GGA-PBEsol gives Mg3PSb (space group P3m1, No. 156) (at a pressure of 4 GPa) (remark: without LO-TO splitting) a highest-frequency Γ mode without LO–TO splitting of 325 cm⁻¹.
PET-OMat-S (machine-learned potential) gives HfWN2 (hafnium tungsten nitride) (space group P3m1, No. 156) (remark: without LO-TO splitting) a highest-frequency Γ mode without LO–TO splitting of 569 cm⁻¹.
GFN1-xTB (tight binding) predicts that Cu5FBr4 (space group I4/mmm, No. 139) (remark: without LO-TO splitting) has a highest-frequency Γ mode without LO–TO splitting of 195 cm⁻¹.
As measured, unstrained TaP (I41md) has a highest zone-centre phonon of 411 cm⁻¹ (single crystal, Raman at room temperature). GGA-PBE predicts that TaP (tantalum phosphide) (space group P-6m2, No. 187) (biaxially strained by +2.4% in the (0001) plane, cell otherwise fixed) (remark: without LO-TO splitting) has a highest-frequency Γ mode without LO–TO splitting of 340 cm⁻¹.
MACE-MPA-0 (machine-learned potential) gives Al4Ga3As7 (space group R3m) (remark: without LO-TO splitting) a highest-frequency Γ mode without LO–TO splitting of 344 cm⁻¹.
Tersoff (force field) predicts that GeSi7 (space group Amm2, No. 38) (remark: without LO-TO splitting) has a highest-frequency Γ mode without LO–TO splitting of 528 cm⁻¹.
GGA-PBEsol gives delafossite YCuO2 (space group R-3m, No. 166) (remark: without LO-TO splitting) a highest-frequency Γ mode without LO–TO splitting of 674 cm⁻¹.
GFN1-xTB (tight binding) predicts that Ga2PAs (space group P3m1, No. 156) (fixed In2PAs cell) (remark: without LO-TO splitting) has a highest-frequency Γ mode without LO–TO splitting of 228 cm⁻¹.
PET-OMat-S (machine-learned potential) gives Hf2ZrV2O10 (hafnium zirconium vanadium oxide) (space group R3m, No. 160) (remark: without LO-TO splitting) a highest-frequency Γ mode without LO–TO splitting of 597 cm⁻¹.
PET-MAD-S 1.6 (machine-learned potential) gives HfTeF2 (space group P4/mmm, No. 123) (remark: without LO-TO splitting) a highest-frequency Γ mode without LO–TO splitting of 395 cm⁻¹.
GGA-PBEsol predicts that LiZnPS4 (space group I-4) (-1.5% biaxial strain in the (001) plane) (remark: without LO-TO splitting) has a highest-frequency Γ mode without LO–TO splitting of 542 cm⁻¹.
GGA-PBE gives Rh2S3 (rhodium sulfide) (space group R-3c, No. 167) (remark: without LO-TO splitting) a highest-frequency Γ mode without LO–TO splitting of 409 cm⁻¹.